Calculated properties

We ran HSE06+D3 on Sc16Sn4O19F18 [P1] and found that its formation enthalpy is -3.61 eV atom⁻¹.

When TcAlGe [C2/c] is calculated with r2SCAN, the formation enthalpy is -0.38 eV atom⁻¹.

When Sr2Ir3Ga (0001) [R-3m] is calculated with r2SCAN, the work function Φ is 2.23 eV.

We ran r2SCAN on PdHg2 [P4/mmm] and found that its net magnetization is 0.00 μB/atom.

When LaPrMg4 [P4/nmm] is calculated with r2SCAN (remark: 4f moments left out; the magnetic order is undecided), the largest site-resolved magnetic moment is 0.10 μ_B, the μ0M is 0.02 T, the abs((N_↑ − N_↓)/(N_↑ + N_↓)) at EF is 1 % and the FM stabilisation energy against the most favourable competing order is 4 meV per magnetic atom.

We ran r2SCAN+rVV10 on RbPbBr3 (rubidium tribromoplumbate) [Pnma] and found that its density is 4.81 g/cm3, its signed distance to the hull of all other phases (positive above) is 17 meV atom⁻¹ and its cohesive energy is 3.12 eV atom⁻¹.

We ran an optimally tuned hybrid with spin-orbit coupling on CuGaI4 [I-4] and found that its calculated E_gap is 3.82 eV.

We ran r2SCAN+rVV10 on TeOBr2 [P21/m] and found that its formation enthalpy is -0.65 eV atom⁻¹.

When GaSb grown in a hydrogen ambient (10^−2 bar, 690 °C, anion share 0.72) with Zn at a doping level of 10^19.35 cm⁻³ and given a post-growth anneal at 450 °C is calculated with VASP (PBEsol), the log₁₀ of the free-hole density nh in cm⁻³ is 19.53, the acceptor depth is 0.0105 eV, the base-10 logarithm of the compensating charge per cubic centimeter is 14.71 and the dopant supersaturation is -0.744 eV.

We ran r2SCAN+rVV10 on LiTlZn2S4 [I-4] and found that its density is 4.62 g/cm3, its signed distance to the hull of all other phases (positive above) is 2 meV atom⁻¹ and its cohesive energy is 3.32 eV atom⁻¹.

We ran VASP (HSE06 on PBE+U geometries) on the 10 nm Ga21In15N36 film with Be–O defect complexes and found that its Et − Ev is 0.3320 eV.

We ran r2SCAN on PdGa5 [I4/mcm] and found that its net magnetization is 0.00 μB/atom.

When ScS2 [P-3m1] is calculated with PBE, the volume per atom is 22.8 Å3/atom.

When TaPt [Cmcm] is calculated with PBE, the net magnetization is 0.00 μB/atom.

We ran r2SCAN on NaAl(CO3)2 [R-3] and found that its volume per atom is 9.7 Å3/atom.

When Cd2B2O5 (P-1) is measured, the volume is 11.68 Å³/atom (293 K, diffraction). When Cd2B2O5 (cadmium pyroborate) [P-1] is calculated with r2SCAN, the volume per atom is 11.7 Å3/atom.